Simulation summary

| crystal | space group | system | functional | result | expt. |
|---|---|---|---|---|---|
| Li2SnWO6 | P4/m | at 10 GPa | PET-OMAD-S (machine-learned potential) | volume per atom 10.6 Å^3/atom | - |
| Hf2ZrGeO8 | Pmm2 | - | SevenNet-0 (machine-learned potential) | volume per atom 11.2 Å^3/atom | - |
| Co2FeF9 | P1, triclinic | - | DFT (r2SCAN) | calculated gap between occupied and unoccupied bands at the sampled k-points (may overestimate the band gap, reported as 0 below 0.1 eV) 1.10 eV | - |
| NbNa2NO6 | R32, rhombohedral | - | revPBE | E_f -1.30 eV per atom | - |
| SnSi5C6 | P3m1, trigonal | biaxial ε∥ = -1.5%, (0001) plane | DFT (PBE) | me* 0.43 m0 | - |
| WTaC2 | R-3m, rhombohedral | - | PET-MAD-S 1.6 (machine-learned potential) | volume per atom 10.7 Å^3/atom | - |
| 2H-WSe2 | - | biaxial ε∥ = +1.5%, (0001) plane | rev-vdW-DF2 | me* 0.52 m0 | - |
| Pt6GeSi2 | P31m, trigonal | pressurized to 6 GPa | MS2 | average DOS within approximately ±0.2 eV of the Fermi level 0.173 states/eV per atom | - |
| WMoS2Se2 | Pm | - | PBE+D3(BJ) | volume per atom 18.6 Å^3/atom | - |
| Pd2Si | Fm-3m, cubic | biaxial ε∥ = +0.5%, (001) plane | DFT (PBE) | average DOS within approximately ±0.2 eV of the Fermi level 0.553 states/eV per atom; mean Fermi speed 5.852 10⁵ m/s; E(ε) − E(0) -0.957 meV/atom; average of the two in-plane principal stresses (tension taken as positive) -0.882 GPa | - |
| WCu2Na2O6 | C2/m, monoclinic | - | r2SCAN+rVV10 | maximum spin magnetic moment on a single atom 0.636 μB | - |
| Au5Sr | P6/mmm, hexagonal | - | DFT (PBE) | volume per atom 21.9 Å^3/atom | volume 21.10 Å³/atom (diffraction) |
| MnP-type PtGe | - | - | vdW-DF-cx | volume per atom 16.7 Å^3/atom | volume 16.14 Å³/atom (diffraction) |
| ReW2Ta | F-43m, cubic | - | PET-OMat-S (machine-learned potential) | GH 136.4 GPa; E_VRH 352.7 GPa; second-order elastic constant C11 483.8 GPa; second-order elastic constant C12 183.3 GPa; second-order elastic constant C44 127.9 GPa; polycrystalline Poisson's ratio ν (Hill average) 0.293 | - |
| Cu7NiO8 | R-3m | - | PBE+U | volume per atom 10.0 Å^3/atom | - |
| Sn2CuCoNb2 | P3m1, trigonal | - | DFT (PBEsol) | calculated band gap 0.00 eV | - |